Computed values

A sheet of CdH2O2 was studied in DFT-HSE06, where its calculated bandgap energy equals 3.79 eV.
ordered In0.5Ga0.5N (P3m1, No. 156) ((0001)-plane biaxial strain: +2%) was studied in GW (G0W0 from PBEsol), where its calculated bandgap energy equals 0.95 eV. Experimentally, In0.5Ga0.5N (alloy, wurtzite, P63mc) has a band gap of 1.75 eV (film, 295 K, optical absorption).
Within DFT-PBE, BaSrZr2O6 (R3m) is found to have a calculated bandgap energy of 3.27 eV.
SbCl3 (antimony trichloride) (R-3, No. 148) (at p = 1 GPa) was studied in r2SCAN+D3(BJ), where its calculated bandgap energy equals 3.67 eV.
ordered W0.5Mo0.5S1.5Se0.5 (P3m1, No. 156) ((0001)-plane biaxial strain: -1.2%) was studied in GW (G0W0 from PBE), where its calculated bandgap energy equals 1.39 eV.
AlBNP (P3m1) (-1% biaxial strain in the (0001) plane) was studied in HSE06@PBE, where its calculated bandgap energy equals 1.87 eV.
Within B3LYP, the scandium lead niobium oxide ScPb2NbO6 (Pmm2, No. 25) ((010)-plane biaxial strain: -1.5%) is found to have a calculated bandgap energy of 3.89 eV. Experimentally, unstrained ScPb2NbO6 (alloy, Pm-3m) has a band gap of 3.2 eV (optical absorption edge).
the titanium chromium selenide TiCrSe2 (P-3m1, No. 164) (lattice fixed to that of TiMoSe2) was studied in DFT-PBE, where its calculated bandgap energy equals 0.00 eV.
Na6PBi (P-6m2, No. 187) was studied in PBEsol0, where its calculated bandgap energy equals 0.98 eV.
HfTi4Se10 (P-3m1) (-3.6% biaxial strain in the (0001) plane, other dimensions held) was studied in optB88-vdW, where its calculated bandgap energy equals 0.00 eV.
ordered Al0.5In0.5N (Cm, No. 8) was studied in r2SCAN+D3(BJ), where its calculated bandgap energy equals 1.62 eV. Experimentally, Al0.5In0.5N (alloy, wurtzite, P63mc) has an optical gap of 2.56 eV (film, sputtered on sapphire, degenerate n-type 10^20-10^21 cm-3, Burstein-Moss shifted).
the yttrium cadmium zirconium oxide Y2CdZrO6 (P2_1/c, No. 14) (+1.5% [100] uniaxial strain) was studied in HSE06@PBE, where its calculated bandgap energy equals 3.35 eV.
Within DFT (LDA), Ge4SSe2Te (Pm) is found to have a calculated bandgap energy of 0.72 eV.
ordered GaP0.375As0.625 (P2, No. 3) was studied in HSE06@PBE, where its calculated bandgap energy equals 1.76 eV.
ordered Cd0.5Hg0.5Se0.5Te0.5 (R3m, No. 160) was studied in DFT-HSE06, where its calculated bandgap energy equals 0.42 eV.
Within MS2, Nb2W5 intermetallic (C2/m, No. 12) ((010)-plane biaxial strain: -1.5%) is found to have a calculated bandgap energy of 0.00 eV.
WVS3Te (Pmn2_1, No. 31) was studied in DFT (LDA), where its calculated bandgap energy equals 0.00 eV.
Within DFT (LDA), BaPbN2C2S2Cl2 (Pm, No. 6) (-2.4% axial strain along [010] at fixed cross-section) is found to have a calculated bandgap energy of 2.72 eV.
Within r2SCAN+D3(BJ), ordered TaW0.5Mo0.5S4 (Pmm2, No. 25) is found to have a calculated bandgap energy of 0.00 eV.
1T'-tantalum ditelluride (C2/m, No. 12) ((001)-plane biaxial strain: -1.5%) was studied in LDA+SOC, where its calculated bandgap energy equals 0.00 eV. Measurements on unstrained TaTe2 (C2/m) find a band gap of 0 eV (metallic, no gap).
Ta2O5 (I4/mmm) was studied in HSE06@PBE, where its calculated bandgap energy equals 3.47 eV. Experimentally, Ta2O5 (phase not stated) has a band gap of 4.2 eV (300 K).
Within GW (G0W0 from PBE), NaGeI3 (R3m, No. 160) is found to have a calculated bandgap energy of 1.79 eV.
Within DFT-r2SCAN, the copper gallium aluminum oxide CuGa2Al3O8 (P1, No. 1) is found to have a calculated bandgap energy of 0.57 eV.
Al3Ta2N3O4 (I-4m2, No. 119) was studied in PW91, where its calculated bandgap energy equals 0.00 eV.